HSE06+D3 run on MgWO4 [C2/c] finished: computed bandgap = 5.5 eV [observed: MgWO4 (wolframite, monoclinic, P2/c): band gap = 4.06 eV]
r²SCAN run on YZrZn [Cmcm], neutral Zn vacancy, 36-atom cell, from the pure elements finished: E_f = 1.5 eV
r²SCAN run on Y5Co2Cu [Fmmm] finished: near-Fermi-level density of states (DOS, window half-width ≈ 0.4 eV) = 0.972 states/eV per atom
r²SCAN run on YNbSi [P4/nmm], Ta at the Nb position, substituted fraction x = 1/8 finished: lattice parameter a = 4.015 angstrom, c-axis lattice parameter = 7.750 angstrom, average distance from the dopant site to its 8 nearest neighbors = 2.780 angstrom, lattice volume change on a per-atom basis = -0.098 %
GGA-PBEsol run on NaLa2NbO6 [R3], Ce substituting for La (site 2 of 2), 1 in 6 finished: lattice parameter a = 5.824 angstrom, c-axis lattice parameter = 14.31 angstrom, average distance from the dopant site to its 6 nearest neighbors = 2.383 angstrom, lattice volume change on a per-atom basis = -0.124 %
rev-vdW-DF2 run on La4SbTe7 [P-4m2] (remark: doubtful) finished: near-Fermi-level density of states (DOS, window half-width ≈ 0.4 eV) = 0.212 states/eV per atom
r²SCAN run on Mg7InSn2(100) slab [I4/mmm], 7.2 Å thick finished: computed bandgap = 0.0 eV
GGA-PBEsol run on Au6In2BiSb3 [Pm] finished: near-Fermi-level density of states (DOS, window half-width ≈ 0.4 eV) = 0.362 states/eV per atom, E_mix (ref. Au3InBi2 and Au3InSb2, both Cmcm) = -1.034 meV atom⁻¹
GGA-PBEsol run on BaPd2Ge(11-20) slab [R-3m], 13.1 Å thick finished: surface energy γ = 0.9 J/m²
DFT-LDA run on Ge5Si4C(11-20) slab [R3m], 7.6 Å thick (remark: doubtful: the gap is so narrow that the bands may be crossed or inverted) finished: computed direct band gap = 0.055 eV
r2SCAN+SOC run on LaRh6Se8 [R-3], neutral Se vacancy (3-fold site), 30-site supercell, all Δμ = 0 relative to the elemental phases (remark: doubtful: it includes the strain energy of another functional's geometry) finished: E_f = 2.2 eV
MACE-MPA-0 (machine-learned potential) run on Cd3Y3Au2Ag [P-62m] finished: shear modulus (VRH average) = 25.18 GPa, Young's modulus E in the Hill approximation = 67.51 GPa, elastic stiffness coefficient c11 = 106.6 GPa, elastic stiffness coefficient c12 = 51.62 GPa, elastic stiffness coefficient c13 = 62.23 GPa, elastic stiffness coefficient c33 = 76.07 GPa